DFT results

At the MACE-MPA-0 (machine-learned potential) level, W3MoO12 (Pmm2) (-0.8% biaxial strain in the (001) plane) shows a mean atomic volume of 14.4 Å3/atom.
In the lab, Sb2Se2Te (R3m) shows a volume of 28.79 Å³/atom (diffraction). According to PET-MAD-S 1.6+D3(BJ) (machine-learned potential), Sb2Se2Te (R3m) has a mean atomic volume of 28.9 Å3/atom.
According to PET-MAD-S 1.6 (machine-learned potential), Mg2AsTe2 (P63/mmc) (at 1.5 GPa) (remark: doubtful: it relaxed to a cell whose proportions differ from the given one's by over 8%) has a mean atomic volume of 24.6 Å3/atom.
At the PET-OMAD-S (machine-learned potential) level, NbHfPb2O6 (Fm-3m) shows a mean atomic volume of 13.5 Å3/atom.
At the MACE-MPA-0 (machine-learned potential) level, NiPdSi2 (Pm) shows a mean atomic volume of 13.4 Å3/atom.
Experiment gives unstrained WC (P-6m2) a volume of 10.38 Å³/atom (diffraction). According to PBEsol, hexagonal WC (P-6m2) (+0.5% biaxial strain in the (0001) plane) has a mean atomic volume of 10.4 Å3/atom.
In the lab, As2Se3 (P21/c) shows a volume of 25.62 Å³/atom (diffraction). At the PBE+D3 level, As2Se3 (P21/c) shows a mean atomic volume of 26.4 Å3/atom.
Measurements on unstrained ZnSe (F-43m) find a volume of 22.76 Å³/atom (diffraction). At the Stillinger-Weber (force field) level, zinc-blende ZnSe (F-43m) (-2% uniaxial strain along [111]) shows a mean atomic volume of 22.6 Å3/atom.